First-principles data

Crystal  Space group  Case  Theory  Cell volume per atom [Å³ per atom]  expt.
silver copper titanium selenide Ag$_{2}$Cu$_{2}$TiSe$_{4}$  I$\bar{4}$2m, #121  -  MACE-MPA-0 (machine-learned potential)  23.2  -
lithium tantalum niobium oxide Li$_{2}$TaNbO$_{6}$  Amm2, #38  (001) in-plane biaxial strain of -0.5%  PET-OMat-S (machine-learned potential)  14.3  -
Mg3HfZr2Ir3In3  Imm2  -  r2SCAN  17.9  -
TiRh$_{2}$ intermetallic  P6$_{3}$/mmc, #194  -  LDA  13.7  -
Cu2ZnGeTe4  I-4  +1% biaxial strain in the (110) plane  PET-OMat-S (machine-learned potential)  28.4  -
RaMgPH  P3m1, #156  (0001) in-plane biaxial strain of +1%  PBEsol  22.0  -
Hf$_{4}$Mo intermetallic  R$\bar{3}$m, #166  -  PBEsol  20.0  -
Cu2In  Cmcm  -  r2SCAN  15.0  -
HfRhPtZn intermetallic  I$\bar{4}$m2, #119  -  HISS+SOC  15.4  -
tantalum niobium carbide Ta$_{4}$Nb$_{2}$C$_{3}$  P31m, #157  -  r2SCAN  13.9  -
magnesium zinc oxide MgZnO$_{2}$  P$\bar{4}$m2, #115  (001) in-plane biaxial strain of +2%  r2SCAN  11.9  -
LaRu$_{2}$SiP  I4mm, #107  -  mBEEF  17.0  -
yttrium lutetium oxide Y$_{3}$LuO  Pm$\bar{3}$m, #221  -  PBEsol  22.7  -
Cs2MgH4  I4/mmm  -1.2% biaxial strain in the (100) plane  MACE-MPA-0 (machine-learned potential)  19.1  unstrained Cs2MgH4 (Pnma): volume 23.59 Å³/atom (diffraction)
Sr$_{2}$Cu$_{2}$MgO$_{2}$S$_{2}$  I4/mmm, #139  -  OFR2  15.3  -
CaMg3PAsI2  Pm  -  PBEsol  25.4  -